Simulation summary

When Ge4SSe3 [Pm] is calculated with HSE, the calculated smallest direct gap is 1.579 eV.
When LaScO3 [I4/mcm] is calculated with SevenNet-0 (machine-learned potential), the formation energy is -3.5 eV/atom.
We ran PBE+D3(BJ) on 1T-HfSe2 [P-3m1] (+1.5% biaxial strain in the (0001) plane) and found that its volume is 25 Å³/atom.
We ran rev-vdW-DF2 on Ga2NP [P-3m1] (at a pressure of 1.5 GPa) and found that its density of states within about 0.2 eV of the Fermi level is 0.253 states/eV per atom.
We ran LDA on Pb2SSe [P4/mmm] (-1.2% equibiaxial strain in (110)) and found that its energy relative to the unstrained cell is 4.394 meV/atom and its mean in-plane stress, positive in tension is -2.231 GPa.
We ran SCAN on Pd8In3Sn [P-6m2] and found that its density of states within about 0.4 eV of the Fermi level is 0.363 states/eV per atom.
When Au2GaAlO4 [P-3m1] is calculated with SevenNet-l3i5 (machine-learned potential) (remark: without LO-TO splitting), the highest zone-center phonon frequency is 654 cm-1.
We ran GGA-PBEsol on GeSi2N4 [Cc] (+2% biaxial strain in the (001) plane, other dimensions held) (remark: doubtful) and found that its hole mass (harmonic mean over directions) is 1.313 m_e and its energy relative to the unstrained cell is 13.20 meV/atom.
We ran PET-OMAD-S (machine-learned potential) on Ta2NbMoP4 [P3m1] (+3% equibiaxial strain in (0001)) and found that its volume is 16 Å³/atom.
In experiments on Sb2S3 (Pnma), the volume is 24.37 Å³/atom (diffraction). When Sb2S3 [R-3m] is calculated with PBE+D3(BJ), the volume is 24 Å³/atom.
When RhPt3O8 [P2/m] is calculated with r²SCAN, the largest spin moment on one atom is 0.485 μB.
When NbN [Fm-3m] is calculated with AM05, the density of states within about 0.2 eV of the Fermi level is 0.469 states/eV per atom.